Simulation summary

Task: estimate the PBEsol result for the (001) surface of CrGe$_{2}$ [Pnma, #62] (4.1 Å thick layer).
Answer: average nearest-neighbour interatomic distance 2.433 Å, slab thickness between the outermost nuclei 2.361 Å and shortest interatomic distance d$_{min}$ 2.408 Å

Q: What does HISS give for the (0001) surface of TaW2Mo2 [R-3m] (13.7 Å film) (remark: doubtful: it includes the strain energy of another functional's geometry)?
A: The surface energy per unit area is 3.63 J/m2.

Task: estimate the r2SCAN result for the (010) surface of Sn$_{2}$AgNi$_{3}$Sb [Cm, #8] (8.2 Å thick layer).
Answer: near-Fermi-level density of states (DOS, window half-width ≈ 0.2 eV) 0.652 states/eV per atom

Q: What does SevenNet-l3i5 (machine-learned potential) give for indium at the niobium position ($\mathrm{In_{Nb}}$) in Nb$_{3}$Te [Pm$\bar{3}$n, #223] (1-in-24 replacement)?
A: The ΔE$_{sub}$ is 1.69 eV.

Task: estimate the HSE06 result for the (100) surface of ScSrP [P4/nmm, #129] (22.9 Å thick layer) (remark: doubtful: it includes the strain energy of another functional's geometry).
Answer: surface energy per unit area 0.79 J/m2

Task: estimate the HSE12s result for the (010) surface of Ta$_{2}$Mn$_{2}$O$_{7}$ [C2/m, #12] (8.9 Å thick layer) (remark: not the ground state).
Answer: computed electronic band gap 4.48 eV

Q: What does LDA give for Ga$_{2}$Al$_{2}$Mn$_{3}$YO$_{12}$ [C2/m, #12] (remark: not the ground state)?
A: The max. atomic spin moment m$_{s}$ is 3.911 μ_B.

Task: estimate the HISS result for the (110) surface of AlInZr$_{2}$ [P4/mmm, #123] (6.5 Å thick layer) (remark: doubtful: it includes the strain energy of another functional's geometry).
Answer: surface energy per unit area 1.59 J/m2

Task: estimate the OFR2 result for monoclinic AgCNS.
Answer: computed electronic band gap 2.42 eV
Experiment gives AgCNS (C2/c) a band gap of 3.4 eV (powder, nanostructure, diffuse reflectance).

Q: What does PBEsol give for zinc at the germanium position ($\mathrm{Zn_{Ge}}$) in IrV$_{6}$Ge [Pm$\bar{3}$, #200] (1-in-4 replacement)?
A: The near-Fermi-level density of states (DOS, window half-width ≈ 0.4 eV) is 1.005 states/eV per atom.

Q: What does r2SCAN give for the (010) surface of AgZnGaTe3 [Cm] (8.7 Å film)?
A: The surface energy per unit area is 0.26 J/m2.

Q: What does optB88-vdW give for the (11$\bar{2}$0) surface of MoVTaC$_{2}$ [R3m, #160] (7.6 Å thick layer)?
A: The near-Fermi-level density of states (DOS, window half-width ≈ 0.2 eV) is 0.742 states/eV per atom.

Task: estimate the PBEsol result for the (11$\bar{2}$0) surface of Al$_{2}$CuCo$_{3}$ [P3m1, #156] (6.5 Å thick layer).
Answer: work function φ 4.41 eV

Q: What does HSE06 give for a neutral P vacancy in B6PAs3Sb2 [P3m1] (48-atom cell)?
A: The net spin magnetic moment per cell is 1 μ_B.

Task: estimate the r2SCAN result for a (110) film of Ag$_{3}$Pt$_{2}$ (approx. thickness: 9 Å, orientation: {210} (parent cubic basis), substitution: Au for outermost Ag).
Answer: work function φ 5.01 eV

Q: What does HSE06 give for the (100) surface of LaNiGeN [P4/nmm] (3.8 Å film)?
A: The near-Fermi-level density of states (DOS, window half-width ≈ 0.2 eV) is 0.119 states/eV per atom.

Task: estimate the PBEsol result for CoRu$_{3}$Mo$_{2}$ [Cm, #8].
Answer: near-Fermi-level density of states (DOS, window half-width ≈ 0.4 eV) 1.030 states/eV per atom, spin polarisation near the Fermi level -1.26 % and max. atomic spin moment m$_{s}$ 0.293 μ_B

Task: estimate the LDA result for body-centered cubic Ag.
Answer: average volume per atom 16.3 Å3/atom
Experiment gives Ag (Fm-3m) a volume of 17.05 Å³/atom (293 K, diffraction).

Task: estimate the PBEsol result for the (110) surface of Y$_{2}$TeSe [P4mm, #99] (8.7 Å thick layer).
Answer: surface energy per unit area 0.50 J/m2

Q: What does optB86b-vdW give for the (001) surface of Sn$_{6}$InNi$_{4}$ [I$\bar{4}$2m, #121] (14.1 Å thick layer)?
A: The work function φ is 4.58 eV.

Task: estimate the optPBE-vdW result for a neutral silver vacancy ($\mathrm{V_{Ag}}$) in SnAg$_{4}$Se$_{5}$ [I4/m, #87] (40-atom supercell, elemental reference states) (remark: doubtful: it includes the strain energy of another functional's geometry).
Answer: E$_{f}$ 0.55 eV

Q: What does MACE-MPA-0 (machine-learned potential) give for Al$_{2}$NbSr$_{3}$O$_{9}$ [P$\bar{3}$m1, #164]?
A: The formation energy from the elements is -2.99 eV atom⁻¹.

Q: What does PBEsol+SOC give for the (010) surface of V$_{2}$Ga$_{2}$O$_{7}$ [C2/m, #12] (4.3 Å thick layer) (remark: doubtful: it includes the strain energy of another functional's geometry)?
A: The surface energy per unit area is 1.06 J/m2.

Task: estimate the r2SCAN+D3(BJ) result for a sheet of HfSSe [C2/m] (2 layers).
Answer: cleaving energy 0.34 J/m2